Simulation summary

DFT (PBEsol) run on ordered SnS₀.₅Se₀.₅ (#166) finished: E_form = -0.45 eV/atom
PET-OMat-S (machine-learned potential) run on orthorhombic MgSiN₂ (#33), -2% [100] uniaxial strain finished: average volume per atom = 10.7 Å3/atom
WC run on Pt2PdTiSi4 (Pm) (remark: doubtful: it includes the strain energy of another functional's geometry) finished: E_form = -0.61 eV/atom
DFT (PBE) run on ordered Hg₀.₅Zn₀.₅S₀.₅Se₀.₅ (#25), using the CdZnSSe cell parameters finished: K0 = 58 GPa
PBE0@PBE run on ordered Si₀.₅Ge₀.₅O₂ (#1), P = 2 GPa finished: calculated minimum direct energy gap = 7.229 eV
rev-vdW-DF2 run on h-BN, uniaxially strained by -2.4% along [11̄00], zero transverse strain (remark: without LO-TO splitting) finished: ω_max(Γ) = 1426 1/cm; vs lab value: unstrained BN (hexagonal, AA' stacking, P63/mmc): highest zone-centre phonon 1367 cm⁻¹ (infrared spectroscopy)
DFT (PBEsol) run on V₂ZrHf₂S₁₀ (#160) finished: average volume per atom = 17.9 Å3/atom
r²SCAN+D4 run on As₂AlB₃N₆ (#156), P = 1 GPa finished: D(E) averaged from about 0.4 eV below to about 0.4 eV above EF = 0.174 states/eV per atom
DFT (PBEsol) run on tetragonal TiCaO₃, biaxially strained by +2.4% in the (001) plane finished: E_strain = 11.93 meV per atom, average of the two in-plane principal stresses (tension taken as positive) = 7.188 GPa
DFT (PBEsol) run on MnCoS (F-43m) finished: unit cell dimension a = 5.346 angstrom, ρ = 6.345 g/cm³, ⟨dNN⟩ = 2.315 angstrom, shortest Mn–X distance (X in the first shell) = 2.315 angstrom, maximum distance from Mn to its first-shell neighbors = 2.315 angstrom
r²SCAN+D3(BJ) run on SrSbSe₂F (#129), biaxially strained by -1.2% in the (001) plane finished: E_strain = 2.530 meV per atom, average of the two in-plane principal stresses (tension taken as positive) = -1.508 GPa
DFT (PBEsol) run on Nb₂Si₂CGe₃ (#38) finished: E_form = 0.47 eV/atom